GW (G₀W₀@PBE) run on w-BN in P63mc, +4.5% shear strain between [1-100] and [0001] finished: calculated minimum direct energy gap = 10.17 eV; vs observed: BN (hexagonal (h-BN), P63/mmc): smallest direct gap = 6.4 eV (film, 300 K, photocurrent spectroscopy)
DFT-PBE run on cubic K2SiF6 in Fm-3m finished: calculated minimum direct energy gap = 7.300 eV; vs observed: optical gap = 9.6 eV (powder, 7.3 K, exciton peak in synchrotron VUV luminescence excitation spectrum)
DFT-PBEsol run on Al2BP3 in P3m1, #156, (0001) in-plane biaxial strain of -2.4%, no out-of-plane cell relaxation finished: calculated minimum direct energy gap = 1.399 eV
HSE06@PBE run on cubic zinc(II) selenide finished: calculated minimum direct energy gap = 2.390 eV; vs observed: band gap = 2.7 eV (p-type)
DFT (LDA) run on CdCl2-type CdBr2 in R-3m, +3% uniaxial strain along [11-20] finished: calculated minimum direct energy gap = 2.709 eV; vs observed: unstrained CdBr2 (R-3m): band gap = 4.5 eV
DFT-HSE06 run on rock-salt CaSe in Fm-3m, +3% uniaxial strain along [001], other dimensions held finished: calculated minimum direct energy gap = 3.999 eV; vs observed: unstrained CaSe (NaCl type, Fm-3m): smallest direct gap = 4.9 eV (single crystal, 2 K, direct gap at X point)
PBE0 run on SrS (strontium sulphide) in Fm-3m, #225, constrained to the CaS lattice finished: calculated minimum direct energy gap = 4.103 eV; vs observed: unstrained SrS (phase not stated): smallest direct gap = 4.83 eV (2 K, at X)
HSE06@PBE run on PbHgO2 in R-3m finished: calculated minimum direct energy gap = 2.648 eV